Calculated properties

In experiments on Ni3TeO6 (R3), the volume is 10.34 Å³/atom (diffraction). At the r2SCAN+rVV10 level, Ni3TeO6 (nickel orthotellurate) (R3, No. 146) shows a volume of 10.2 Å³/atom.
At the DFT (r2SCAN) level, CsCl-type cobalt aluminide shows a largest atomic moment of 0.52 μB and a size of the spin polarisation at Fermi level of 0.0 %.
According to DFT (r2SCAN), Ca7Mg (Fm-3m, No. 225) has a net moment of 0.00 μB/atom.
According to PBEsol+DMFT at 600 K with a fixed double counting, Mn3IrC (Pm-3m, No. 221) (double counting: fixed, kelvin: 600) has a magnetic ions' share of the states at the poorer edge of the gap by DMFT, taken as 0 if there is no gap or a wide band sets it of 0.0 %.
According to DFT-PBE, Li7Si3 (C2/m, No. 12) has a net moment of 0.00 μB/atom.
According to DFT-PBE, Fe2TeO6 (P42/mnm) has an energy of formation of -1.09 eV/atom.
According to DFT (r2SCAN), Rb3LuF6 (Fm-3m, No. 225) has a net moment of 0.00 μB/atom.
At the DFT (r2SCAN) level, RbK(BF4)2 (R-3m, No. 166) shows a density of 2.86 g/cm³, an energy above competing phases of 8 meV/atom and a cohesive energy of 5.00 eV/atom.